Calculated properties

HSE06@PBE run on lead zirconium tin oxide (Pb2ZrSnO6) (Fm-3m), P = 7.5 GPa finished: calculated Eg (direct) = 3.668 eV
MACE-MPA-0 (machine-learned potential) run on iridium manganese sulfide (IrMnS4) (P21/c) finished: VRH shear modulus G = 104.0 GPa, Hill Young's modulus EH = 260.7 GPa
HSE06@PBE run on orthorhombic GeS (Pnma), +2% uniaxial strain along [010] finished: calculated E_gap = 1.66 eV [experimental value: unstrained GeS (orthorhombic, Pnma): band gap 1.65 eV (direct)]
LDA run on B2NP (P-6m2) finished: VRH shear modulus G = 48.33 GPa, Hill Young's modulus EH = 124.6 GPa, stiffness matrix element C11 = 479.4 GPa, stiffness matrix element C12 = 248.3 GPa, stiffness matrix element C13 = 2.06 GPa, stiffness matrix element C33 = 33.05 GPa
r2SCAN run on Ta2Mo2GeSi7 (P4mm) finished: atomic volume = 14.1 Å^3/atom
LDA run on fluorite-type CoSi2 (Fm-3m), under biaxial strain of +0.8% in the (110) plane finished: atomic volume = 12.4 Å^3/atom [experimental value: unstrained CoSi2 (Fm-3m): volume 12.87 Å³/atom (diffraction)]
PBE+D4 run on Ga2SiTe (P3m1), under biaxial strain of +2% in the (0001) plane finished: atomic volume = 26.2 Å^3/atom
PBE run on LiRuIn2 intermetallic (Fm-3m), under biaxial strain of +3% in the (110) plane finished: atomic volume = 18.3 Å^3/atom [experimental value: unstrained LiRuIn2 (Fm-3m): volume 16.69 Å³/atom (diffraction)]
PBE run on bismuth chloride (BiCl3), 2D slab finished: EA = 4.49 eV
GFN1-xTB (tight binding) run on ordered Sn0.5Ge0.5 (I-4m2) finished: atomic volume = 20.0 Å^3/atom
GLLB-SC run on ScAlSi2O7 (C2) (remark: doubtful) finished: orientationally averaged effective hole mass (harmonic average) = 2.847 mₑ
PET-OMat-S (machine-learned potential) run on RuCo2MnNi4 (P-4m2) finished: stiffness matrix element C44 = 123.5 GPa, ν_VRH = 0.287, vL (polycrystal) = 5.513 km/s, polycrystalline transverse sound velocity = 3.012 km/s, Debye temperature from elastic constants = 442.9 K
SevenNet-0 (machine-learned potential) run on Ga2AsBi (P3m1), uniaxially strained by +2% along [1-100], zero transverse strain finished: strain energy Es = 1.896 meV per atom, tension-positive uniaxial stress = 1.069 GPa
MACE-MPA-0 (machine-learned potential) run on TaNb2CN2 (Imm2), under biaxial strain of -3% in the (001) plane finished: strain energy Es = 30.87 meV per atom, mean biaxial stress (tension positive) = -15.64 GPa
r2SCAN run on niobium titanium oxide (NbTi3O8) (C2/m), under biaxial strain of +1.2% in the (100) plane finished: unit-cell edge length a = 9.187 Å, b lattice parameter = 6.043 Å, cell parameter along the c axis = 4.720 Å, ρ_calc = 4.620 g cm⁻³, mean nearest-neighbour (NN) spacing = 1.985 Å, min. Nb–1NN distance = 1.999 Å
PBE+D3(BJ) run on zirconium molybdenum sulfide (ZrMoS4) (P-6m2), under biaxial strain of -0.8% in the (0001) plane finished: lattice strain perpendicular to the (0001) planes = 0.239 %